{"compound": "MgInCl3", "space_group": "R3m, no. 160", "method": "GW (G₀W₀@r²SCAN)", "calculated band gap [eV]": 5.66}
{"compound": "ReO3 (rhenium trioxide)", "space_group": "P6322, no. 182", "method": "r2SCAN", "volume [Å³ per atom]": 11.3, "measured": "ReO3 (Pm-3m): volume 13.02 Å³/atom (diffraction)"}
{"compound": "Zr2SiPS2", "space_group": "P-4m2, no. 115", "method": "r²SCAN+rVV10, from the Fermi surface", "mean plasma frequency [eV]": 4.19}
{"compound": "Rb5Na3Te4", "space_group": "Pm, no. 6", "method": "r²SCAN+rVV10", "volume [Å³ per atom]": 37.9}
{"compound": "calcite-type aluminum orthoborate", "method": "LDA", "depth of absorption at 30.4 nm by TDDFT [nm]": 19.6, "depth of absorption at 58.4 nm by TDDFT [nm]": 5.1, "reflectance at 30.4 nm by TDDFT [%]": 1.23, "reflectance at 58.4 nm by TDDFT [%]": 23.2}
{"compound": "LiCa2MnH6", "space_group": "Fm-3m", "method": "r2SCAN", "calculated least direct gap [eV]": 1.84}
{"compound": "NaMnP", "space_group": "P4/nmm, no. 129", "method": "HSE06", "calculated band gap [eV]": 1.68}
{"compound": "NaBeF3 (sodium trifluoroberyllate)", "space_group": "C2221, no. 20", "method": "r2SCAN", "electronic permittivity": 1.86}
{"compound": "Ca2CdAs2", "space_group": "Cmc21", "method": "r2SCAN", "density [g/cm³]": 4.46, "energy above competing phases [meV/atom]": -54, "cohesive energy [eV/atom]": 3.32}
{"compound": "TiMo3", "space_group": "Fm-3m, no. 225", "method": "r2SCAN", "density [g/cm³]": 8.96, "energy above competing phases [meV/atom]": 36, "cohesive energy [eV/atom]": 5.50, "states at Fermi level [per eV per atom]": 0.79}
{"compound": "TlAuCl4 (thallium tetrachloroaurate)", "space_group": "I41/a, no. 88", "method": "r²SCAN+rVV10", "remark": "without LO-TO splitting", "highest zone-center phonon [cm⁻¹]": 346}
{"compound": "LiAlAs2O7", "space_group": "C2, no. 5", "method": "HSE06", "calculated band gap [eV]": 5.63}
{"compound": "KTl", "space_group": "Pm-3m, no. 221", "method": "a learned potential, on a structure that the potential relaxed and DFT didn't", "volume by a learned potential, on a structure that it relaxed and DFT didn't [Å³ per atom]": 36.12, "formation energy by a learned potential, on a structure that it relaxed and DFT didn't [eV per atom]": 0.000, "energy above rivals by a learned potential, on a structure that it relaxed and DFT didn't [meV per atom]": 145, "measured": "KTl (Cmce): formation enthalpy -13.5 kcal/mol (298 K)"}
{"compound": "LaPtCd2", "space_group": "Cmcm, no. 63", "method": "r2SCAN", "formation energy [eV per atom]": -0.76}
{"compound": "GaTe4(NH2)", "space_group": "P1, no. 1", "method": "HSE06+D3", "calculated band gap [eV]": 1.42}
{"compound": "Na2C2 (sodium carbide)", "space_group": "I41/acd, no. 142", "method": "r²SCAN with independent particles and HSE06's gap, at long wavelengths", "long-wave birefringence by independent particles": 0.107, "long-wave refractive index by independent particles": 1.63}